Simulation summary

Crystal  Space group  Case  Method  Remark  Result  lab value
Li$_2$CaSiO$_4$  Pmc2$_1$  -  r2SCAN  -  density 2.89 g cm⁻³; energy relative to the most stable decomposition products 6 meV atom⁻¹; atomization energy per atom 5.56 eV per atom  -
NaCaHg  Pnma  wavelength: 350, thickness: 10  PBEsol  -  minimum plasma energy over polarizations 3.79 eV; ratio of the two largest principal plasma energies (smaller/larger) 0.91; reflectance R at λ = 350 nm 41 %; localized surface plasmon resonance quality factor −ε$_1$/ε$_2$ at 350 nm 0.68; L* 90; color coordinate a* 0.00  -
CaCdGe$_2$O$_6$  R3  carriers: electrons  a thermal average over PBEsol's bands (fitted to HSE06's)  -  electron conductivity mass m*$_c$ from the HSE06 band structure 0.310 m_0  -
MoRe2Se4  P-1  -  r²SCAN+rVV10  -  formation energy -0.55 eV per atom  -
Sc$_2$TcOs  Fm-3m  -  r2SCAN  -  atomic volume 16.6 Å³/atom  -
BaHf$_2$SnO$_6$  R3m  -  r2SCAN  -  formation energy -3.16 eV per atom  -
BaIrIn4  Pmma  -  r²SCAN, for the best-conducting or the mean polarisation  -  lowest plasmon energy for the most conductive or the average polarisation 11.76 eV  -
PbZn(BO3)2  R-3  -  HSE06  -  energy relative to the most stable decomposition products 40 meV atom⁻¹  -
Pd$_3$Ga$_2$Al$_3$Si  Imm2  -  r2SCAN  -  formation energy -0.53 eV per atom  -
PbBi  P4/mmm  -  r2SCAN  -  net spin moment 0.00 Bohr magnetons per atom  -
BaCa$_3$TiN$_4$  I4$_1$/a  -  a learned potential, on a structure that the potential relaxed and DFT didn't  -  V$_{MLIP}$ (MLIP-relaxed geometry, not DFT-relaxed) 17.52 Å³/atom; MLFF formation energy E$_{form}$ of the MLFF-optimised structure without DFT re-optimisation -1.151 eV per atom; MLIP energy above competing phases (MLIP-relaxed structure, no DFT relaxation) -4 meV atom⁻¹  -
CsInSi2S6  I4/mcm  -  r²SCAN+rVV10  -  formation energy -0.56 eV per atom  -
Cs$_2$TeSe$_4$  C2/m  -  r²SCAN+rVV10  -  atomic volume 35.1 Å³/atom  -
Al$_2$UO$_6$  P4$_2$/mnm  -  r2SCAN  -  atomic volume 10.7 Å³/atom  -
La$_2$Pt$_2$I  P-6m2  -  r²SCANh  -  density 8.67 g cm⁻³  -
Pd$_2$PtCd  P4/mmm  -  r2SCAN  -  net spin moment 0.00 Bohr magnetons per atom  -
Y$_2$AsS  R-3m  -  r2SCAN  -  density 5.16 g cm⁻³; energy relative to the most stable decomposition products 2 meV atom⁻¹; atomization energy per atom 5.59 eV per atom; total DOS at the Fermi energy 0.30 per eV per atom  -
alpha-LiAlO$_2$  R-3m  -  HSE06  -  atomic volume 8.0 Å³/atom  LiAlO2 (P41212): volume = 10.52 Å³/atom (diffraction)
Li$_2$SrSb$_2$  I4/mmm  -  r2SCAN  -  density 4.48 g cm⁻³; energy relative to the most stable decomposition products 13 meV atom⁻¹; atomization energy per atom 2.89 eV per atom; total DOS at the Fermi energy 0.10 per eV per atom  -
K$_2$Se$_3$  Cmc2$_1$  -  r²SCAN+rVV10  -  large-polaron mass m$_{pol}$ (electrons) 0.700 m_0; electron Fröhlich coupling constant α 1.45; large electron polaron binding energy 28.4 meV; Fröhlich coupling constant for holes 2.27; large-polaron binding energy E$_p$ (holes) 45.0 meV; average LO phonon energy 19 meV  -
NaLiGa$_4$  P6/mmm  -  r2SCAN  -  density 4.48 g cm⁻³; atomization energy per atom 2.57 eV per atom; total DOS at the Fermi energy 0.227 per eV per atom  -
Sr2HfZrO6  P21/c  -  r2SCAN  -  calculated band-gap energy 4.51 eV  -
RbAcO$_2$  R-3m  temperature: 300, doping: 20  r²SCAN's bands with HSE06's correction to the gap (with spin-orbit coupling)  -  calculated bandgap including spin-orbit coupling (negative if the bands overlap) 4.02 eV  -
Na2MoO3S  P21/m  -  HSE06  -  calculated E$_g$ (direct) 3.95 eV  -
NaLi$_2$NiGe$_3$  Cmcm  -  r²SCAN+rVV10  -  atomic volume 18.7 Å³/atom  -
SrPtP  P-6m2  -  r2SCAN  -  current spin polarisation (positive for majority spin) 0.0 %; minimum plasma energy ħω_p over all directions 1.64 eV; ω$_p$ (maximum over directions) 6.20 eV; ρλ product 15.1 10⁻¹⁶ Ω m²; ρ$_{0λ}$ along the optimal transport axis 10.8 10⁻¹⁶ Ω m²; resistivity times electron mean free path along the axis where the product is largest 70.5 10⁻¹⁶ Ω m²  -
Sr$_4$PtSe$_3$  Pm-3m  -  r²SCAN+rVV10  -  formation energy -1.93 eV per atom  -
wurtzite LiF  P63mc  -  r²SCAN+rVV10  without LO-TO splitting  ω$_{max}$(Γ) 550 cm-1  LiF (Fm-3m): highest zone-centre phonon = 305.2 cm⁻¹
K$_2$NbSbO$_6$  I4/mmm  -  r²SCAN, of the electrons alone, at long wavelengths  -  refraction index 2.148; linear birefringence 0.020  -
SrC$_4$O$_4$  I-4m2  -  PBEsol, on the structure from r²SCAN  -  electronic part of the relative permittivity from the PBEsol functional 3.04  -
HfI2  P21/m  -  HSE06  -  calculated band-gap energy 0.84 eV  -
NaSbF$_6$  R-3  -  r²SCAN, with polar phonons by Feynman's polaron  -  large-polaron mass m$_{pol}$ (electrons) 2.618 m_0  -